Calculations on WMoSi4 (space group P4/mmm) with MACE-MPA-0 (machine-learned potential) yield a volume per atom of 14 Å3/atom. With DFT (PBE), we obtain for Ti3Mo3Al2C4 (space group P3m1) (+2% biaxial strain in the (10-10) plane) a density of states within about 0.4 eV of the Fermi energy of 0.459 states/eV per atom, a total energy per atom referenced to zero strain of 11.59 meV/atom and an average in-plane stress (σxx + σyy)/2 (tensile > 0) of 7.323 GPa. Calculations on orthorhombic ScBN₂ (space group Aem2, no. 39) with r²SCAN+rVV10 yield a volume per atom of 10 Å3/atom. Calculations on fluorite-type SiO₂ (space group Fm3̄m, no. 225) with PW91 (remark: doubtful: it includes the strain energy of another functional's geometry) yield a heat of formation of -1.5 eV per atom. In the lab, SiO2 (phase not stated) shows a formation enthalpy of -910.9 kJ/mol (298 K). Calculations on cubic perovskite PbTiO₃ (at 4 GPa) with MS2 yield a calculated E_gap of 1.9 eV. With DFT (PBE), we obtain for monoclinic CdHg₂Te₃ (space group C2, no. 5) (uniaxially strained by +3% along [100]) an a-axis length of 8.141 Å, a b of 4.848 Å, a c of 10.47 Å, a calculated density of 7.226 g/cc, a mean NN distance of 2.744 Å and a shortest Te–X distance (X in the first shell) of 2.720 Å. With DFT (PBEsol), we obtain for AlPO4 (space group I-4) (+2% biaxial strain in the (001) plane) a softest optical mode frequency at q = 0 (negative if unstable) of 102.8 cm-1, a relative permittivity εr (electronic contribution, averaged over directions) of 2.137, a directionally averaged long-wavelength refractive index of 1.462 and an optical birefringence (extraordinary minus ordinary) of -0.002. Measurements on unstrained AlPO4 (P3221) find an electronic permittivity of 2.32 (in the basal plane, optical value quoted from Weber's handbook). Measurements on unstrained AlPO4 (berlinite, P3121) find a refractive index of 1.524 (mean of ordinary and extraordinary indices, wavelength not clearly stated). With DFT (PBEsol), we obtain for tetragonal Mn₂NiGaN (space group P4/mmm, no. 123) a total magnetic moment per atom of 0.6 Bohr magnetons per atom.